Simulation summary

Sc2FeRuIn2 intermetallic (Amm2, #38), ε_[100] = +2.4%, uniaxial; DFT (r2SCAN); average volume per atom 17.9 Å^3/atom
silver tin bromide (Ag2SnBr6) (R-3, #148), under an applied pressure of 4 GPa; HSE06+D3; average volume per atom 25.1 Å^3/atom
francium sodium tantalum oxide (FrNa2TaO4) (I-42m, #121); DFT (r2SCAN); average volume per atom 18.5 Å^3/atom
gallium orthoniobate (I-4, #82); mBEEF; average volume per atom 24.4 Å^3/atom [measured: GaNbO4 (C2): volume = 12.59 Å³/atom (diffraction)]
BeMg3Te4 (P-43m); MACE-MPA-0 (machine-learned potential); average volume per atom 31.0 Å^3/atom
MgSc2GeO6 (P-3m1, #164), +1.6% (0001) biaxial strain; LDA+SOC; average volume per atom 11.4 Å^3/atom
TiV2N (P4/nmm); HISS; average volume per atom 11.3 Å^3/atom
Cu3Au-type Pt3In; r2SCAN+D3(BJ); average volume per atom 16.0 Å^3/atom [measured: volume = 15.86 Å³/atom (diffraction)]